Crystal & Symmetry & System & Theory & Remark & Result & measured \\
\hline
SiGe & No. 156 & 6 GPa & B3LYP & - & lowest optical phonon at the zone centre (negative if imaginary) 63.49 cm⁻¹ & - \\
BaZnTe2O7 & No. 40 & biaxially strained by -1% in the (001) plane & MACE-MPA-0 (machine-learned potential) & without LO-TO splitting & top optical phonon 745 cm⁻¹ & - \\
Pb4S3Te & No. 160 & - & DFT (PBEsol) & - & computed smallest direct gap 1.506 eV & - \\
Ba2PtO4 & No. 65 & - & B1WC & - & computed band gap 1.82 eV & - \\
gallium monoxide & No. 71 & - & DFT (PBEsol) & without LO-TO splitting & top optical phonon 564 cm⁻¹ & - \\
Al3PAs2 & No. 156 & uniaxial strain ∥ [1-100]: +1% & GFN1-xTB (tight binding) & - & energy relative to the unstrained cell 0.576 meV/atom; uniaxial stress, positive in tension 0.865 GPa & - \\
BaV2PdO8 & No. 147 & - & DFT (r2SCAN) & - & mean electron mass 3.26 electron masses & - \\
SrPb4SeS4 & Imm2 & - & DFT (PBEsol) & - & shear modulus (Hill average) 30.47 GPa; Young's modulus (Hill average) 77.66 GPa; highest zone-centre vibration of the computed cell 231.6 cm⁻¹; energy of mixing from SrPb4Se5 and SrPb4S5 in the Immm structure -0.672 meV/atom; Poisson's ratio (Hill average) 0.274; longitudinal speed of sound in a polycrystal 3.729 km/s & - \\
TaTi3Mo4 & No. 25 & - & HSEsol & - & volume 15.9 Å³ per atom & - \\
CaNi4S6O2 & No. 166 & - & hybrid DFT (HSE06) & - & net moment 0.15 μB per atom & - \\
SrPb4 & No. 139 & - & hybrid DFT (HSE06) & without LO-TO splitting & top optical phonon 104 cm⁻¹ & - \\
wurtzite zinc oxide & No. 186 & +2.4% biaxial strain in (10-10), no Poisson relaxation & MACE-MPA-0 (machine-learned potential) & without LO-TO splitting & top optical phonon 468 cm⁻¹ & ZnO (P63mc): highest zone-centre phonon = 552 cm⁻¹ (the silent B1 mode, at 10 K, by inelastic neutron scattering, on a single crystal) \\